We ran DFT (PBEsol) on tetragonal InGa2P2As [I-4m2] (+3.6% biaxial strain in the (001) plane) and found that its calculated minimum vertical band gap is 0.324 eV.

When tetragonal GaAlN2 [P4/mmm] (-1% biaxial strain in the (100) plane) is calculated with r2SCAN meta-GGA, the elastic strain energy is 3.834 meV/atom and the mean in-plane stress (negative in compression) is -6.762 GPa.

We ran r2SCAN meta-GGA on orthorhombic BaCu2HfSe4 [I222] (remark: without LO-TO splitting) and found that its highest Γ-point phonon frequency is 277 cm^-1.

We ran DFT (PBEsol) on monoclinic BaSr3Mg2As4 [Cm] (remark: doubtful) and found that its static dielectric constant is 16.1.

We ran DFT (PBEsol) on Ca3Zn2P4 [C2/m] and found that its mean atomic volume is 19.6 Å³/atom.

We ran HSE12s on GaAlSb2 [R3m] and found that its calculated minimum vertical band gap is 1.015 eV.

We ran DFT (PBEsol) on CrFeCoPb [F-43m] and found that its magnetic moment per atom is 0.77 Bohr magnetons per atom.

In the lab, LaCu2Ni3 (P6/mmm) shows a formation enthalpy of -128.3 kJ/mol (298 K). When hexagonal LaCu2Ni3 [P6/mmm] is calculated with r2SCAN meta-GGA, the heat of formation is -0.22 eV atom⁻¹.

When tetragonal LaAg2Al2 [I4/mmm] (+3% uniaxial strain along [110]) is calculated with r2SCAN meta-GGA, the avg. transverse strain εT is -1.004 %.

We ran TASK on trigonal Cd3ZnSTe3 [P3m1] and found that its electron effective mass is 0.18 m_e.

Experiment gives Na2SnF6 (tetragonal) a density of 3.64 g/cm³. When Na2SnF6 [P-31m] is calculated with r2SCAN meta-GGA, the calculated density is 3.822 g/cc, the nearest-neighbor distance averaged over all atoms is 2.045 Å, the cell parameter a is 5.430 Å, the c-axis length is 4.741 Å and the average Sn-site bond length (6 nearest neighbors) is 1.978 Å.

We ran r2SCAN+D3(BJ)-ATM+SOC on Y3Ag2AuCu3In3 [Imm2] and found that its electronic density of states near the Fermi level (within about 0.4 eV) is 0.345 states/eV per atom and its ΔE_mix vs. F-43m YAgCuIn and F-43m YAuCuIn is -0.347 meV/atom.

We ran PET-OMat-S (machine-learned potential) on rutile SnO2 [P42/mnm] (+0.8% uniaxial strain along [110]) and found that its lowest optical-branch frequency at the BZ center (negative for an imaginary mode) is -61.40 cm^-1.

We ran DFT (PBEsol) on HgHfPd [P4/nmm] and found that its mean atomic volume is 18.7 Å³/atom.

When cubic V6CuAu [Pm-3] is calculated with MACE-MPA-0 (machine-learned potential), the heat of formation is 0.03 eV atom⁻¹.

When tetragonal HfRh4Zn2Si [P4/mmm] is calculated with HSE06 hybrid DFT, the bulk modulus B0 is 215 GPa.

When monoclinic Lu2HfO5 [C2/c] (on the lattice of Lu2TiO5) is calculated with SevenNet-l3i5 (machine-learned potential) (remark: without LO-TO splitting), the highest Γ-point phonon frequency is 766 cm^-1.

When cubic ZrZnGa [F-43m] (on the lattice of ZrCuGa) is calculated with vdW-DF-cx, the electronic density of states near the Fermi level (within about 0.2 eV) is 0.496 states/eV per atom and the average band velocity magnitude at EF is 5.097 10⁵ m/s.

In experiments on TiAl2 (Cmmm), the volume is 16.09 Å³/atom (diffraction). We ran DFT (PBEsol) on TiAl2 [P2/m] and found that its mean atomic volume is 15.9 Å³/atom.

When orthorhombic HfNb2 [Cmmm] is calculated with DFT (PBEsol) (remark: without LO-TO splitting), the highest Γ-point phonon frequency is 201 cm^-1.

We ran r2SCAN meta-GGA on tetragonal SrCuTeF [P4/nmm] (+2.4% uniaxial strain along [100]) and found that its mean atomic volume is 20.9 Å³/atom.

When Mg3CdSe4 [P-4m2] is calculated with r2SCAN+D3(BJ)-ATM, the calculated minimum vertical band gap is 2.591 eV.

When trigonal Pb5SnS5Se [P3m1] is calculated with r2SCAN meta-GGA, the mean atomic volume is 26.8 Å³/atom.

We ran r2SCAN meta-GGA on tetragonal Hf2TaC3 [I4/mmm] and found that its calculated band gap is 0.00 eV.